potassium tetrabromoplatinate(II) (space group P4/mmm, no. 123), under biaxial strain of -1% in the (001) plane by LAK => theoretical direct gap Eg,dir 1.706 eV
antifluorite sodium telluride, under uniaxial strain of +1.6% in the [110] direction, other dimensions fixed by GW (G₀W₀@PBE) => theoretical direct gap Eg,dir 3.435 eV
InAlP2 (space group P-4m2, no. 115) by GW (G₀W₀@PBEsol) => theoretical direct gap Eg,dir 2.391 eV [lab value: Al0.5In0.5P (alloy, F-43m): smallest direct gap = 2.69 eV (film, 5 K)]
InAl2P2As (space group I-4m2, no. 119), under biaxial strain of +3% in the (001) plane by DFT (PBE) => theoretical direct gap Eg,dir 1.572 eV
tetragonal barium peroxide (space group I4/mmm, no. 139), under biaxial strain of -1.2% in the (001) plane by PBE0@PBE => theoretical direct gap Eg,dir 4.721 eV
KLiTe (space group P4/nmm, no. 129) by hybrid DFT (HSE06) => theoretical direct gap Eg,dir 3.031 eV
InAl2BN4 (space group P-42m, no. 111), under uniaxial strain of +2% in the [001] direction, other dimensions fixed by PBE0@PBE => theoretical direct gap Eg,dir 3.882 eV
cadmium telluride, under biaxial strain of +2.4% in the (001) plane by DFT (PBEsol) => theoretical direct gap Eg,dir 0.462 eV [lab value: unstrained CdTe (F-43m): band gap = 1.44 eV]
CuAu-type InGaP2 by GW (G₀W₀@PBEsol) => theoretical direct gap Eg,dir 1.682 eV [lab value: Ga0.5In0.5P (alloy, F-43m): band gap = 1.9 eV (298 K, direct, random alloy (disordered Ga/In))]
cadmium chloride (space group R-3m, no. 166), [11-20] axis strained uniaxially by +0.8% by HSE06@PBE => theoretical direct gap Eg,dir 4.882 eV [lab value: unstrained CdCl2 (R-3m): band gap = 6.4 eV (single crystal, near-normal-incidence reflectance)]
InI (space group Cmcm), at 3 GPa by PBE0 => theoretical direct gap Eg,dir 1.627 eV
γ-copper(I) bromide (space group F-43m, no. 216), P = 1.5 GPa by B3LYP => theoretical direct gap Eg,dir 1.925 eV [lab value: CuBr (γ, cubic, F-43m) at ambient pressure: band gap = 3.08 eV (direct, at low temperature)]